First-principles data

Q: What does revPBE give for RhCo2Ag (space group P3m1)?
A: The total magnetic moment per atom is 0.98 μB/atom.

Q: What does WC give for Mn2Ir3Cu3 (space group P-4m2) (at p = 15 GPa)?
A: The total magnetic moment per atom is 0.76 μB/atom.

Task: estimate the LDA (VWN) result for MnFe2Co (space group Pmmm).
Answer: total magnetic moment per atom 0.00 μB/atom

In experiments on Fe (Im-3m), the saturation moment per atom is 2.22 μB (ground state).
Q: What does DFT (r2SCAN) give for iron (space group Fm-3m) (remark: doubtful)?
A: The total magnetic moment per atom is 2.82 μB/atom.

Q: What does WC give for CoPdGeSi (space group Pmm2) (lattice fixed to that of CoNiGeSi)?
A: The total magnetic moment per atom is 0.03 μB/atom.

Q: What does vdW-DF-C09 give for bismuth vanadate (space group P-4m2) (lattice fixed to that of BiNbO4)?
A: The total magnetic moment per atom is 0.02 μB/atom.

Q: What does WC give for FeNiB (space group Ima2) (+2.4% uniaxial strain along [010])?
A: The total magnetic moment per atom is 0.70 μB/atom.

Q: What does LAK give for VAlSe3 (space group R32)?
A: The total magnetic moment per atom is 0.40 μB/atom.

Q: What does DFT (LDA) give for CoCu (space group P-6m2)?
A: The total magnetic moment per atom is 0.71 μB/atom.

Task: estimate the rev-vdW-DF2 result for FeCuO4 (space group Amm2).
Answer: total magnetic moment per atom 0.05 μB/atom

Q: What does RPBE give for BaFe2PbO6 (space group P4/mmm) (-2.4% biaxial strain parallel to (001))?
A: The total magnetic moment per atom is 0.70 μB/atom.

Task: estimate the DFT-PBE result for TiVS2Se2 (space group P3m1).
Answer: total magnetic moment per atom 0.13 μB/atom

In the lab, Co (P63/mmc) shows a saturation moment per atom of 1.72 μB (single crystal, Magnetization curves down to 2.4 K).
Task: estimate the DFT (LDA) result for cobalt (space group Fd-3m) (remark: doubtful).
Answer: total magnetic moment per atom 1.49 μB/atom

Q: What does PBE+U give for Li2Ba3V4O13 (space group I4/mmm)?
A: The total magnetic moment per atom is 0.09 μB/atom.

Q: What does DFT-PBEsol give for TiNbCrN3 (space group P-3m1) (P-3m1 site ordering, fraction of unlike pairs = 33%)?
A: The total magnetic moment per atom is 0.31 μB/atom.

Q: What does WC give for CoAg2Cu (space group P-6m2) (+0.5% biaxial strain parallel to (0001))?
A: The total magnetic moment per atom is 0.45 μB/atom.

Q: What does PBE+U give for Cd2Cr2O5 (space group Ima2)?
A: The total magnetic moment per atom is 0.67 μB/atom.

Q: What does DFT-PBE give for Al2RuFeO6 (space group C2/m)?
A: The total magnetic moment per atom is 0.28 μB/atom.

Task: estimate the DFT-PBE result for Fe2TlSb2 (space group I4cm).
Answer: total magnetic moment per atom 0.84 μB/atom

Task: estimate the PBE+U result for Cs4SbFeO5 (space group Cm).
Answer: total magnetic moment per atom 0.46 μB/atom

Q: What does DFT-PBE give for TaMoN2 (space group P4/mmm) (lattice fixed to that of TaNbN2)?
A: The total magnetic moment per atom is 0.00 μB/atom.

Task: estimate the DFT-PBEsol result for Co3Rh (space group P-6m2).
Answer: total magnetic moment per atom 1.38 μB/atom

Q: What does DFT (r2SCAN) give for Mn3Ni3O8 (space group R-3m)?
A: The total magnetic moment per atom is 1.21 μB/atom.

Q: What does SCAN give for W2Mn3Si (space group P63/mmc) (under uniaxial strain of -3.6% in the [0001] direction)?
A: The total magnetic moment per atom is 0.80 μB/atom.

Task: estimate the DFT (r2SCAN) result for Cs3Mn2F9 (space group P63/mmc).
Answer: total magnetic moment per atom 0.57 μB/atom

Task: estimate the revTPSS result for Fe2CoNi3B6 (space group Amm2).
Answer: total magnetic moment per atom 0.24 μB/atom

Task: estimate the DFT-PBE result for TiVHg (space group I4mm) (on the lattice of ScVHg).
Answer: total magnetic moment per atom 0.21 μB/atom

Task: estimate the BLYP result for CoNiAl2 (space group Pmn21) (lattice fixed to that of CoNiSi2).
Answer: total magnetic moment per atom 0.00 μB/atom

Task: estimate the DFT-PBE result for Cd2MnZnTe4 (space group Cm) (under uniaxial strain of +3% in the [100] direction).
Answer: total magnetic moment per atom 0.62 μB/atom

Task: estimate the DFT-PBE result for a sheet of VSn2PtS8 (+1.6% biaxial strain in its plane).
Answer: total magnetic moment per atom 0.08 μB/atom

Q: What does DFT (r2SCAN) give for MnFeCo2Ni4 (space group P-4m2)?
A: The total magnetic moment per atom is 1.58 μB/atom.

Q: What does r²SCAN+rVV10 give for a 2D form of TiVS4?
A: The total magnetic moment per atom is 0.18 μB/atom.